compound & symmetry & case & measured & functional & remark & result \\
\hline
Mg7ZnO8 & P2/m & +2.4% shear strain between [100] and [010] & - & DFT (LDA) & - & computed band gap 3.88 eV \\
ordered MoSe₀.₇₅Te₁.₂₅ & Pm & at 4 GPa & - & r2SCAN+rVV10 & - & computed band gap 0.00 eV \\
tin iron germanide (SnFeGe) & Ima2 & alternating spin-up and spin-down (100) planes & - & DFT (PBEsol) & - & theoretical density 8.703 g/cm3; average nearest-neighbour interatomic distance 2.573 Å \\
K₃SbNb₂O₉ & P4/mmm & - & - & DFT (LDA) & - & computed minimum direct band gap 1.291 eV \\
S & P3₁21 & (0001) biaxial strain, ε = +2.25% & - & PBE+D3 & - & strain energy 1.626 meV per atom; mean in-plane stress σ∥ (positive = tensile) 0.330 GPa \\
Ge2STe & P4/mmm & at 3 GPa & - & DFT (PBE) & - & cell volume per atom 22.6 Å³ per atom \\
indium gallium oxide (InGaO₃) & R32 & (101̄0) biaxial strain, ε = -2.25% & unstrained InGaO3 (β-Ga2O3 type, C2/m): band gap 3.3 eV (approximate) & HSE06@PBE & - & computed band gap 3.02 eV \\
CdZn₅SeTe₅ & P3m1 & (112̄0) biaxial strain, ε = +0.8% & - & PET-OMAD-S (machine-learned potential) & - & strain energy 0.997 meV per atom; mean in-plane stress σ∥ (positive = tensile) 0.696 GPa \\
WGeSi & I4mm & - & - & DFT (PBE) & - & formation enthalpy -0.10 eV/atom \\
calcium aluminum tantalum oxide (Ca₂AlTaO₆) & P4/mmm & - & - & DFT (r2SCAN) & - & cell volume per atom 11.6 Å³ per atom \\
lithium niobate-type ZnGeO₃ & - & - & - & TPSS & - & computed band gap 1.54 eV \\
tetragonal LaOF & - & - & - & DFT (PBE) & - & effective mass of electrons 1.25 m0 \\
HgZnSSe & P3m1 & (112̄0) biaxial strain, ε = -0.5% & - & DFT (PBEsol) & - & relative change in the (112̄0) interplanar spacing 0.571 % \\
wurtz-stannite Li₂CdSnS₄ & - & (001) biaxial strain, ε = +3.6% & - & DFT (PBEsol) & - & effective mass of electrons 0.24 m0 \\
TiWO5 & Pmn21 & - & - & DFT (PBEsol) & - & formation enthalpy -2.51 eV/atom \\
TiVS2Se2 & P3m1 & - & - & DFT (PBE) & - & max. atomic spin moment ms 1.036 μ_B \\
InGaPAs & P3m1 & -3% uniaxial strain along [0001] & - & DFT (LDA) & without LO-TO splitting & highest optical phonon frequency at Γ 365 1/cm \\
HfSn₄S₈Se₂ & P3m1 & - & - & PBE+D3(BJ) & - & formation enthalpy -0.72 eV/atom \\
lithium vanadium zinc oxide (Li₃V₈ZnO₁₆) & P4̄m2 & - & - & PBE+U & - & a 5.906 Å; c-axis length 8.640 Å \\
strontium rhenium chromium oxide (Sr₄ReCrO₈) & P4/mmm & - & - & DFT (r2SCAN) & - & max. atomic spin moment ms 2.520 μ_B \\
WMoSTe₃ & P3m1 & [11̄00] axis strained by +2%, remaining dimensions unchanged & - & rVV10 & - & computed minimum direct band gap 0.577 eV \\
zinc oxide (ZnO) & F4̄3m & (110) biaxial strain, ε = -3% & unstrained ZnO (zinc blende, F-43m): band gap 3.27 eV & PBE0@PBE & - & computed band gap 3.16 eV \\
GeO₂ & P2₁3 & - & GeO2 (P42/mnm): volume 9.22 Å³/atom (diffraction) & MACE-MPA-0 (machine-learned potential) & - & cell volume per atom 17.1 Å³ per atom \\
L12 AgAu₃ & Pm3̄m & (001) biaxial strain, ε = +1.5% & - & DFT (r2SCAN) & - & cell volume per atom 17.5 Å³ per atom \\